{"formula": "orthorhombic rubidium permanganate (RbMnO4)", "sg": "#62", "case": "(001)-oriented surface, 3.8 Å thick", "xc": "DFT-PBEsol", "computed smallest valence-to-conduction band gap at the same k-point [eV]": 2.229}
{"formula": "monoclinic B1 Ga4 N1 P4", "sg": "#8", "xc": "PET-MAD-S 1.6 (machine-learned potential)", "mean atomic volume [Å³/atom]": 16.4}
{"formula": "monoclinic ordered Mg0.5Zn0.5SiO3", "sg": "#15", "case": "Al_Zn center, on 1 of 4 sublattice sites", "xc": "DFT-r2SCAN", "cell length a [angstrom]": 9.682, "b [angstrom]": 9.136, "c-axis lattice parameter [angstrom]": 5.302, "average distance from the dopant site to its 4 nearest neighbors [angstrom]": 1.799, "volume change per atom [%]": 0.779}
{"formula": "rhombohedral hafnium titanium nitride Hf6TiN7", "sg": "#148", "case": "neutral V_N center (next to 6 Hf), 28 atoms/cell", "xc": "HSE12s", "near-Fermi-level density of states (DOS, window half-width ≈ 0.4 eV) [states/eV per atom]": 0.297}
{"formula": "orthorhombic ordered MoS1.5Te0.5", "sg": "#26", "case": "ultrathin sheet, 2-layer", "xc": "sX-LDA", "remark": "doubtful", "valence band maximum below the vacuum level [eV]": 6.40}
{"formula": "tetragonal YPt2Cu2 intermetallic", "sg": "#139", "case": "neutral Cu_i center, 25 atoms/cell", "xc": "DFT-r2SCAN", "largest displacement of a host atom [angstrom]": 0.704}
{"formula": "monoclinic Be1 Cd5 S3 Te3", "sg": "#8", "xc": "AK13", "median of the optical transition energies [eV]": 5.802}
{"formula": "monoclinic Cd2 Mg1 S2 Se1", "sg": "#8", "case": "neutral V_S center (site 4 of 4), 36-site supercell, all Δμ = 0 relative to the elemental phases", "xc": "PET-OMAD-S (machine-learned potential)", "E_f [eV]": 3.06}
{"formula": "hexagonal Mg3Pd2Ag3 intermetallic", "sg": "#189", "case": "Cd_Mg center, on 1 of 9 sublattice sites", "xc": "DFT-r2SCAN", "cell length a [angstrom]": 7.296, "c-axis lattice parameter [angstrom]": 2.990, "average distance from the dopant site to its 12 nearest neighbors [angstrom]": 2.909, "volume change per atom [%]": 0.509}
{"formula": "brownmillerite-type C2A", "xc": "N12-SX", "computed band gap [eV]": 5.59}
{"formula": "tetragonal CaIr2Sn2 intermetallic", "sg": "#129", "case": "neutral Sn_Ir center (5-fold site), 30 atoms/cell", "xc": "DFT-r2SCAN", "near-Fermi-level density of states (DOS, window half-width ≈ 0.4 eV) [states/eV per atom]": 0.377}
{"formula": "monoclinic lithium gold sulfide LiAuS2(100) slab", "sg": "#12", "case": "13.4 Å thick", "xc": "DFT-HSE06", "valence band maximum below the vacuum level [eV]": 6.43}
{"formula": "rhombohedral double perovskite Ba2BiTaO6", "case": "Ga_Ta center, on 1 of 4 sublattice sites", "xc": "PET-OMat-S (machine-learned potential)", "substitution energy [eV]": 6.53}
{"formula": "RhPtGe2", "sg": "Pmn21", "case": "(010) surface, 5.5 Å film", "xc": "DFT-PBEsol", "surface formation energy [J m⁻²]": 2.02}
{"formula": "trigonal I1 O6 Pb1 Sc1", "sg": "#149", "case": "neutral H_i center, 27 atoms/cell", "xc": "LAK", "computed widest gap in the density of states around E_F [eV]": 1.160, "computed E_gap (HOMO-LUMO) [eV]": 0.926}
{"formula": "trigonal ordered Hf0.8Ti0.2S0.8Se1.2", "sg": "#156", "case": "neutral V_S center (site 1 of 4), 45 atoms/cell", "xc": "rVV10", "near-Fermi-level density of states (DOS, window half-width ≈ 0.4 eV) [states/eV per atom]": 0.336}
{"formula": "monoclinic Ca1 Cl1 Fe1 O2", "sg": "#12", "xc": "DFT-PBEsol", "near-Fermi-level density of states (DOS, window half-width ≈ 0.4 eV) [states/eV per atom]": 0.411, "spin polarisation near the Fermi level [%]": -43.61, "maximum spin magnetic moment on a single atom [μB]": 3.270}
{"formula": "monoclinic H4 Lu1 O4 Sc3 Se4", "sg": "#8", "xc": "DFT-HSE06", "mass per unit volume [g/cm3]": 4.872, "mean distance to the closest neighbouring atom [angstrom]": 1.705, "cell length a [angstrom]": 10.96, "b [angstrom]": 7.589, "c-axis lattice parameter [angstrom]": 6.406, "interaxial angle β in the conventional cell [deg]": 117.5}
{"formula": "PdNi2Au3Sn6", "sg": "P-3m1", "xc": "DFT-PBEsol", "K_0 [GPa]": 111}
{"formula": "pyrochlore calcium pyroniobate", "case": "C_O center (next to 4 Ca), on 1 of 28 sublattice sites", "xc": "DFT-r2SCAN", "cell length a [angstrom]": 10.48, "average distance from the dopant site to its 4 nearest neighbors [angstrom]": 2.394, "volume change per atom [%]": 1.008}
{"formula": "rhombohedral C2 Hf3 N5 Ti4", "sg": "#160", "case": "Zr_Hf center (site 2 of 3), 11.1% Zr doping", "xc": "r2SCAN+SOC", "near-Fermi-level density of states (DOS, window half-width ≈ 0.4 eV) [states/eV per atom]": 0.328}
{"formula": "monoclinic scandium sulfide Sc5S6(010) slab", "sg": "#12", "case": "16.3 Å thick", "xc": "vdW-DF3-opt2", "near-Fermi-level density of states (DOS, window half-width ≈ 0.2 eV) [states/eV per atom]": 0.484}
{"formula": "CaIrO3", "sg": "Pnma", "case": "(001) surface, 5.3 Å film", "xc": "DFT-r2SCAN", "computed band gap [eV]": 0.00, "measured": "bulk CaIrO3 (post-perovskite, Cmcm): band gap = 0.34 eV (resistivity)"}
{"formula": "AuInSn", "sg": "F-43m", "case": "(110) surface, 11.7 Å film", "xc": "DFT (LDA)", "surface formation energy [J m⁻²]": 0.82}
{"formula": "Ni5Al intermetallic", "case": "film, in (010) orientation,, slab thickness ca. 11 Å, Miller indices {110} in the underlying cubic lattice, Pt substitution at the outermost Ni positions", "xc": "DFT-HSE06", "near-Fermi-level density of states (DOS, window half-width ≈ 0.2 eV) [states/eV per atom]": 0.254, "spin polarisation near the Fermi level [%]": 10.13, "maximum spin magnetic moment on a single atom [μB]": 1.042}
{"formula": "cubic vanadium metal (V)", "sg": "#227", "case": "(001)-oriented surface, 6.3 Å thick", "xc": "DFT-PBEsol", "work function [eV]": 3.52, "measured": "V (bcc, Im-3m): work function = 4.3 eV (photoelectric emission)"}
{"formula": "orthorhombic Ag2 S3 Si1(100) slab", "sg": "#36", "case": "11.4 Å thick", "xc": "DFT (LDA)", "CBM depth below vacuum [eV]": 4.33}
{"formula": "monoclinic Sc2AgGa2 intermetallic", "sg": "#12", "xc": "DFT-r2SCAN", "near-Fermi-level density of states (DOS, window half-width ≈ 0.4 eV) [states/eV per atom]": 0.580}
{"formula": "orthorhombic V8CdIr7 intermetallic", "sg": "#69", "case": "near pair", "xc": "DFT-r2SCAN", "closest separation of the Cd atom pair [angstrom]": 2.767}
{"formula": "AlN", "sg": "F-43m", "case": "Zn substituting for Al, 1 in 27", "xc": "r2SCAN+D3(BJ)", "computed widest gap in the density of states around E_F [eV]": 3.510, "computed E_gap (HOMO-LUMO) [eV]": 0.000, "measured": "undoped AlN (zincblende, F-43m): band gap = 5.34 eV"}
{"formula": "hexagonal UCuGa intermetallic", "sg": "#194", "case": "(10-10)-oriented surface, 7.9 Å thick", "xc": "DFT-PBEsol", "near-Fermi-level density of states (DOS, window half-width ≈ 0.2 eV) [states/eV per atom]": 1.747, "spin polarisation near the Fermi level [%]": 44.44, "maximum spin magnetic moment on a single atom [μB]": 1.721}
{"formula": "orthorhombic IrCo6Ni5 intermetallic", "sg": "#71", "case": "(001)-oriented surface, 15.7 Å thick", "xc": "DFT (LDA)", "near-Fermi-level density of states (DOS, window half-width ≈ 0.2 eV) [states/eV per atom]": 1.477, "spin polarisation near the Fermi level [%]": -52.18, "maximum spin magnetic moment on a single atom [μB]": 1.880}